{"compound": "α-Si3N4", "space_group": "P31c", "measured": "optical gap 5.6 eV (powder, diffuse reflectance edge)", "method": "PBE", "calculated smallest direct gap [eV]": 4.762}
{"compound": "PbGeF8", "space_group": "C2/m, no. 12", "method": "PBE0", "calculated smallest direct gap [eV]": 5.003}
{"compound": "Al3GaS6", "space_group": "R3", "system": "+1.5% uniaxial strain along [0001]", "method": "GW (G0W0 from PBE)", "calculated smallest direct gap [eV]": 2.950}
{"compound": "ordered GeS0.25Se0.75", "space_group": "Pm, no. 6", "system": "-1% axial strain in the [001] direction", "method": "HSE06@PBE", "calculated smallest direct gap [eV]": 1.475}
{"compound": "ordered Sc0.5In0.5N", "space_group": "P4/mmm, no. 123", "system": "+1% axial strain in the [001] direction", "method": "RPBE+SOC", "calculated smallest direct gap [eV]": 0.468}
{"compound": "ordered PbS0.5Se0.5", "space_group": "R-3m, no. 166", "system": "2 GPa", "measured": "PbS0.5Se0.5 (alloy, Fm-3m) at ambient pressure: band gap 0.33 eV (300 K)", "method": "GW (G0W0 from PBE)", "calculated smallest direct gap [eV]": 0.686}
{"compound": "bayerite H3AlO3", "space_group": "P21/c", "system": "-3% biaxial strain in the (100) plane, other dimensions held", "method": "PBEsol+D3(BJ)", "calculated smallest direct gap [eV]": 5.759}
{"compound": "YTaO4 (yttrium tantalum oxide)", "space_group": "P-4m2, no. 115", "measured": "YTaO4 (C2/c): band gap 5.0 eV (transmittance)", "method": "HSEsol", "calculated smallest direct gap [eV]": 4.220}